DFT results

Crystal, Space group, Case, observed, Functional, Remark, Result
Zn2MoO4, C2/c, -1.2% uniaxial strain along [010], -, WC, -, hole eff. mass (directional harmonic avg.) 0.314 m_e
Li₆PO₅I, "F4̄3m, cubic", (001) in-plane biaxial strain of +3%, -, LDA, -, hole eff. mass (directional harmonic avg.) 2.739 m_e
Hf₃Pb₄O₁₀, "I4/mmm, tetragonal", -, -, mTASK, -, hole eff. mass (directional harmonic avg.) 0.681 m_e
NaCaLuH6, P-6, "+1.6% biaxial strain in the (11-20) plane, other dimensions held", -, r2SCAN+rVV10, doubtful, hole eff. mass (directional harmonic avg.) 1.343 m_e
SnHf₂S₅Se, "P3m1, trigonal", (0001) in-plane biaxial strain of -3%, -, TASK, -, hole eff. mass (directional harmonic avg.) 0.336 m_e
Bi₂O₂Se (bismuth oxyselenide), "I4/mmm, tetragonal", +1.5% [001]/[100] shear strain, "unstrained Bi2O2Se (I4/mmm): hole mass = 2.41 m_e (single crystal, longitudinal, ARPES)", LDA, doubtful, hole eff. mass (directional harmonic avg.) 0.475 m_e
InSiTe₃, -, "sheet, +1.5% in-plane biaxial strain", -, r²SCAN, -, hole eff. mass (directional harmonic avg.) 0.375 m_e; strain energy E_s 4.353 meV per atom; mean in-plane stress (σ_xx + σ_yy)/2 (negative in compression) 1.044 N/m
tetragonal rutile tin(IV) oxide, -, "-2.25% biaxial strain parallel to (100), zero out-of-plane strain", -, r²SCAN, -, hole eff. mass (directional harmonic avg.) 1.463 m_e; strain energy E_s 20.95 meV per atom; average in-plane stress (tensile positive) -11.99 GPa
CCl₂F₂ (Freon 12), "Fdd2, orthorhombic", 1 GPa, -, PBEsol+D3, doubtful, hole eff. mass (directional harmonic avg.) 7.944 m_e
AgAlTe₂ (silver aluminum ditelluride), "I4̄2d, tetragonal", -, -, r2SCAN-L, -, hole eff. mass (directional harmonic avg.) 0.339 m_e
SrTa₂O₆ (strontium metatantalate), "P3̄1m, trigonal", -, -, GGA-PBEsol, doubtful, hole eff. mass (directional harmonic avg.) 4.288 m_e
InYN₂, "C2/m, monoclinic", -, -, GGA-PBEsol, -, hole eff. mass (directional harmonic avg.) 0.616 m_e
ZnCdTe₂, "P4̄m2, tetragonal", uniaxially strained by +1% along [110], -, GLLB-SC, -, hole eff. mass (directional harmonic avg.) 0.221 m_e
GaAuS₂, "I4̄2d, tetragonal", -, -, TASK, -, hole eff. mass (directional harmonic avg.) 0.428 m_e; median energy of optical excitations 6.074 eV
K2NiF4-type calcium orthosilicate, -, 4 GPa, -, GLLB-SC, -, hole eff. mass (directional harmonic avg.) 1.283 m_e
ε-tellurium(IV) iodide, -, -, -, rSCAN, -, hole eff. mass (directional harmonic avg.) 1.487 m_e